Computed values

Compound & Symmetry & Case & Functional & Formation energy [eV/atom] & experiment \\
\hline
Ti3Se4 & C2/m, #12 & - & r2SCAN & -1.36 & - \\
SrHo2PdO5 & P4/mbm & - & r2SCAN & -2.97 & - \\
Ta5S2 & I4/mmm, #139 & - & rev-vdW-DF2 & -0.55 & - \\
LaYMn4Si4 & P4/mmm, #123 & - & r2SCAN & -0.63 & - \\
RaHo2PdO5 & P4/mbm, #127 & - & r2SCAN & -2.94 & - \\
alpha-rubidium azide & - & - & r2SCANh & -0.15 & formation enthalpy -0.29 kJ/mol \\
Zr2CoNi & Amm2, #38 & - & r2SCAN & -0.34 & - \\
Pd4GeSb & Pnma, #62 & - & r2SCAN & -0.47 & - \\
Sb2TeSe2 & R3m & - & r2SCAN+rVV10 & -0.23 & - \\
Mg2ZnP2 & P3m1, #156 & - & r2SCAN & -0.64 & - \\
ScHf2Sb & I-4, #82 & - & r2SCAN & -0.53 & - \\
zinc silicate-II & - & - & r2SCANh & -2.28 & Zn2SiO4 (willemite, R-3): formation enthalpy -1584 kJ/mol (298 K) \\
Sr5Bi3O & I4/mcm, #140 & - & r2SCAN & -1.55 & - \\
huanzalaite (magnesium tungstate) & - & - & r2SCAN+rVV10 & -2.70 & formation enthalpy -345.2 kcal/mol (298 K) \\
Pd3AgBi & P21/m & - & r2SCAN & -0.18 & - \\
Pd3Tl2S2 & R-3m & - & r2SCAN & -0.42 & - \\
ScTi & Pbcm & - & r2SCAN & 0.05 & - \\
Mg2Ni3O8 & C2/m, #12 & NSP calculation & r2SCAN+U & -1.29 & - \\
Li2La2Si3 & Cmcm, #63 & - & r2SCAN & -0.69 & - \\
Cd3Al2Ge3O12 & Ia-3d, #230 & - & r2SCAN & -2.10 & - \\
Li7SbO6 & R3 & - & r2SCANh & -2.01 & - \\
Zr3NiAs2 & Pnma & - & r2SCAN & -1.05 & - \\
ZrSeS & P-3m1, #164 & - & rev-vdW-DF2 & -1.50 & - \\
Zr3C2Bi & P63/mmc, #194 & - & r2SCAN+rVV10 & -0.89 & - \\
sodium diuranate (Na2U2O7) & C2/m, #12 & - & r2SCAN & -3.02 & Na2U2O7 (P21/c): formation enthalpy -3204 kJ/mol, or -3.019 eV per atom (at 298 K, by solution calorimetry) \\
Ca2Pd2Bi & Fdd2 & - & r2SCAN & -0.73 & - \\
Al5C3N & P63/mmc, #194 & - & HSE06 & -0.43 & - \\
pre-perovskite lead titanate & I4/m, #87 & - & HSE06 & -2.38 & PbTiO3 (P4mm): formation enthalpy -1191 kJ/mol, or -2.468 eV/atom (single crystal, 298 K, Knudsen effusion mass spectrometry with DSC heat capacities) \\
CdBeS2 & I-42d, #122 & - & r2SCAN+rVV10 & -0.99 & - \\
Zr2SeS2 & C2/m & - & r2SCAN & -1.77 & - \\
ScRu4Sn3 & Im-3m, #229 & - & r2SCAN & -0.39 & - \\
ordered In0.875Al0.125P & F-43m, #216 & - & r2SCAN+rVV10 & -0.39 & - \\